compound, symmetry, case, functional, remark, result, observed
NbSiC2, P3m1, -, PET-OMat-S (machine-learned potential), -, polycrystalline shear modulus in the Voigt-Reuss-Hill approximation 58.46 GPa; Hill-averaged Young's modulus 158.7 GPa; C11 314.7 GPa; C12 108.4 GPa; C13 109.9 GPa; C33 387.3 GPa, -
CrSiTe3, -, sheet, LDA, -, total magnetic moment per atom 0.60 μB per atom, -
WMoS2Se2, P-6m2, -, GFN1-xTB (tight binding), -, electron effective mass m* 0.59 m_0, -
Cd2PCl, P3m1, -, PET-MAD-S 1.6 (machine-learned potential), without LO-TO splitting, highest phonon wavenumber at q = 0 (without LO–TO splitting) 311 1/cm, -
FeNbTe4, Pm, -, GGA-PBE, -, average DOS within approximately ±0.4 eV of the Fermi level 0.661 states/eV per atom, -
ZrCl4, P2/c, -, r2SCAN+D3(BJ), -, unit cell dimension a 6.323 Å; lattice parameter b 7.364 Å; c lattice constant 6.225 Å; volumetric mass density 2.825 g cm⁻³; average distance from each atom to its closest neighbor 2.393 Å; interaxial angle β in the conventional cell 109.1 degrees, "a = 6.361, b = 7.407, c = 6.256 Å (X-ray diffraction, on the paper's own axes), density 2.803 g/cm³ (monoclinic, 288 K)"
SnGe3TeSe3, Pm, +0.8% biaxial strain parallel to (001), optB86b-vdW, doubtful, electron effective mass m* 0.41 m_0, -
hexagonal TaSi2, -, -1.5% uniaxial deformation along [1-100], r²SCAN, -, average Poisson strain 0.235 %, -